Simulation summary

Crystal, Symmetry, System, Functional, Remark, Result, experiment
skutterudite CoP3, -, -, DFT (PBE), -, unit cell dimension a 7.718 Å; mass per unit volume 4.388 g/cm3; average nearest-neighbour interatomic distance 2.222 Å, "a = 7.707 Å, density = 4.41 g/cm³ (skutterudite, 298 K, X-ray density)"
ReMo3S8, Pmm2, biaxially strained by -3% in the (010) plane, GFN1-xTB (tight binding), doubtful: it relaxed to a cell whose proportions differ from the given one's by over 8%, atomic volume 16.8 Å³ per atom, -
Zn6MgO7, Cm, -, SevenNet-0 (machine-learned potential), -, incompressibility 127 GPa, -
cubic AlF3, -, -1.5% uniaxial strain parallel to [001], HSE06@PBE, -, calculated minimum direct energy gap 10.88 eV, unstrained AlF3 (R-3c): band gap = 11.0 eV (approximate value)
FeOsSb3As, Pm, -3% uniaxial strain parallel to [010], DFT (PBEsol), -, largest As–ligand distance in the first coordination shell 2.789 Å; average strain perpendicular to the loading direction 0.541 %, -
2H-InCuO2, -, -, DFT (PBE), -, calculated minimum direct energy gap 0.772 eV, -
ordered Si0.75Ge0.25O2, C2, -, DFT-LDA, doubtful: it includes the strain energy of another functional's geometry, E_f -2.72 eV per atom, -
Co2NiPt, I4/mmm, -, PET-OMat-S (machine-learned potential), -, lowest zone-center optical phonon frequency (negative if imaginary) 149.5 1/cm, -
Rh2Ag3LiO6, C2/m, +1.5% uniaxial strain parallel to [001], DFT (PBE), -, atomic volume 12.8 Å³ per atom, -
CaI2, -, 2D form, DFT (PBE), -, electron affinity (EA) 2.62 eV, -
tetragonal MgF2, -, biaxially strained by -1% in the (001) plane, DFT (PBEsol), -, atomic volume 10.7 Å³ per atom, unstrained MgF2 (P42/mnm): volume = 10.73 Å³/atom (diffraction)
VTaLi2O6, R3, +1% uniaxial strain parallel to [0001], DFT (PBE), -, average strain perpendicular to the loading direction -0.217 %, -
ordered Ga1.5Al0.5Se3, Cm, -, DFT (PBE), -, mass per unit volume 4.667 g/cm3; average nearest-neighbour interatomic distance 2.457 Å; unit cell dimension a 18.79 Å; b lattice parameter 3.747 Å; unit-cell edge length c 7.312 Å; β angle of the conventional unit cell 101.0 °, -
MnPd, P-6m2, -, DFT (PBEsol), not the ground state, mass per unit volume 9.228 g/cm3; average nearest-neighbour interatomic distance 2.671 Å; unit cell dimension a 2.811 Å; unit-cell edge length c 4.244 Å; shortest distance between palladium and a neighbouring atom 2.671 Å, -
Mo2Se3Te, P3m1, +0.75% biaxial strain in the (0001) plane, PBE+D3(BJ), -, calculated minimum direct energy gap 1.033 eV, "Mo2Se3Te (alloy, P63/mmc): optical gap = 1.42 eV (1 layer, photoluminescence peak)"
wurtzite AlN, -, -0.5% uniaxial strain parallel to [0001], DFT (PBE), -, mean high-frequency relative permittivity 4.468, unstrained AlN (P63mc): electronic permittivity = 4.6